{"compound": "Ti4CN3", "space_group": "Cmmm", "method": "vdW-DF3-opt2", "cell volume per atom [Å^3/atom]": 10}
{"compound": "MgHg4Se3Te2", "space_group": "R3m", "method": "r²SCAN", "cell volume per atom [Å^3/atom]": 31}
{"compound": "orthorhombic CuGeO3", "space_group": "Pmma", "method": "HSE06+D3(BJ)", "remark": "not the ground state", "cell volume per atom [Å^3/atom]": 12, "measured": "volume 11.98 Å³/atom (diffraction)"}
{"compound": "Ga4AlBN6", "space_group": "R3", "system": "+1% uniaxial strain along [0001]", "method": "r²SCAN", "cell volume per atom [Å^3/atom]": 10}